Simulation summary

formula, symmetry, theory, theoretical bandgap energy [eV], measured
rutile GeO2, P42/mnm, r2SCAN meta-GGA, 2.51, "band gap = 4.68 eV (rutile, 10 K, optical absorption)"
GaZn₂BeIr₄, P4/mmm, GGA-PBEsol, 0.00, -
monoclinic hafnia, P2₁/c, r2SCAN meta-GGA, 4.59, band gap = 5.7 eV (monoclinic)
Ga₂ZnGeP₄, I4̄, G0W0 with spin-orbit coupling, 1.77, -
GaInTeO₆, P321, HSE06 hybrid DFT, 3.63, -
Co₃Si₆H, P3̄m1, r2SCAN meta-GGA, 0.00, -
Zn3Mn2O5, Cmc21, HSE06 hybrid DFT, 1.78, -
TiBa₃O₅, R3c, G0W0 with spin-orbit coupling, 4.98, -
boron carbide, C2, HSE06 hybrid DFT, 3.89, "B4C (icosahedral, R-3m): band gap = 2.0 eV"
tungsten(VI) oxide, P2₁/c, HSE06 hybrid DFT, 3.11, WO3 (phase not stated): band gap = 2.8 eV (orthorhombic)
tellurium trioxide, Cmcm, HSE06 hybrid DFT, 2.69, "TeO3 (VF3-type rhombohedral (phase I, beta-TeO3), R-3c): band gap = 3.25 eV (powder)"
AlNb₂ZrC₂, R3̄m, r2SCAN meta-GGA, 0.00, -
Mn₄Zn₅O₉, Cmc2₁, r2SCAN meta-GGA, 0.48, -
Bi2GeO5, Cmc21, r2SCAN meta-GGA, 3.01, "Bi2GeO5 (orthorhombic, Cmc21): optical gap = 3.35 eV (powder, nanostructure, from absorption edge near 370 nm, nanosheet microflowers, UV-vis diffuse reflectance)"
Co₂YSi₂, I4/mmm, r2SCAN meta-GGA, 0.00, -
KLaO2, R-3m, HSE06 hybrid DFT, 5.23, -
CdPbSrO₄, Pmc2₁, HSE06 hybrid DFT, 1.88, -
ordered KBa₀.₅Ca₀.₅NbO₄, P3̄m1, G0W0 with spin-orbit coupling, 6.72, -
chalcopyrite CuBS₂, -, HSE06 hybrid DFT, 2.76, "optical gap = 3.61 eV (at an unstated temperature, by diffuse reflectance, on a powder)"
Rh₂CaO₄, Pnma, r2SCAN meta-GGA, 1.22, -
Ba₃TiO₆, R3c, G0W0 with spin-orbit coupling, 6.19, -
V₅B₆, Amm2, r2SCAN meta-GGA, 0.00, -
HfPbO₄, P2/c, DD-r²SCANH with spin-orbit coupling, 3.67, -
Mn4Fe3B4, P-4m2, r2SCAN meta-GGA, 0.00, -